Computed values

compound & space group & method & formation energy [eV/atom] & lab value \\
\hline
BeF2 & P-4m2 & PBE & -3.2 & BeF2 (phase not stated): formation enthalpy = -1000 kJ/mol (298 K) \\
ErNaSe2 & Fd-3m & PBE & -1.7 & - \\
RuGaCl7 & P-1 & r²SCAN+rVV10 & -1.0 & - \\
SnMgF6 & Fm-3m & r²SCAN+rVV10 & -3.2 & - \\
RbAgO & I4/mmm & PBE & -0.8 & - \\
Co2MnB & Pna2_1 & r2SCAN & -0.2 & - \\
CuCrO5P & C2/c & PBE+U & -2.0 & - \\
EuAuIn2 & Cmcm & r2SCAN & -0.7 & - \\
GaNb2N & P6_3/mmc & r2SCAN & -0.8 & - \\
YKGeS4 & P2_1/m & r²SCAN+rVV10 & -1.5 & - \\
rock-salt TaC & - & r2SCAN & -0.7 & formation enthalpy = -34 kcal/mol, or -0.737 eV/atom (cubic face-centered) \\
ThPdPtGe2 & P4/nmm & PBE & -0.9 & - \\
V11Ir2Si3 & Pmm2 & r2SCAN & -0.5 & - \\
Mn5O4F2 & P-4m2 & r²SCAN+U & -2.2 & - \\
ZnMn2As2 & P4_2/nmc & r²SCAN+rVV10 & -0.3 & - \\
Mg3CaS4 & Pmn2_1 & r²SCANh & -1.8 & - \\
WVCr2O8 & Immm & PBE+U & -2.3 & - \\
LiAl(CN2)2 & Pbcn & r2SCAN & -0.7 & - \\
KH3F4 & R-3c & PBE & -2.0 & formation enthalpy = -1577 kJ/mol, or -2.043 eV/atom (298.15 K, National Bureau of Standards evaluated thermochemical data) \\
NbRbOF4 & C2 & r2SCAN & -3.3 & - \\
MoBeZn2N4 & Pmn2_1 & HSE06 & -0.4 & - \\
CdCuNa2F7 & Imma & r2SCAN & -2.4 & - \\
Li5Ho3C7N14 & C2/m & r²SCAN+rVV10 & -0.9 & - \\
NiAs-type TiSe & P63/mmc & PBE & -1.1 & TiSe (phase not stated): formation enthalpy = -222 kJ/mol (298.15 K, provisional value, uncertainty 42 kJ/mol, phase homogeneity range uncertain, calorimetry) \\
Zr3Ca2Li5N7 & R3m & r2SCAN & -1.3 & - \\
VPO4·2H2O & P2_1/c & r²SCAN+U+rVV10 & -1.8 & - \\
CoFe3Si4 & R3 & r2SCAN & -0.3 & - \\
pyrite-type SnO2 & - & r²SCAN+rVV10 & -1.9 & SnO2 (tetragonal, P42/mnm): formation enthalpy = -580.7 kJ/mol, or -2.006 eV/atom (298 K) \\
Pb2HgPt2Y2 & P-4m2 & r2SCAN & -0.7 & - \\
Mn2PdRhTe2 & P-4m2 & r2SCAN & -0.5 & - \\
AsCl5 & R3m & r²SCAN+D4 & -0.6 & - \\
PdCoSr3O5 & C222_1 & r²SCAN+U & -2.2 & - \\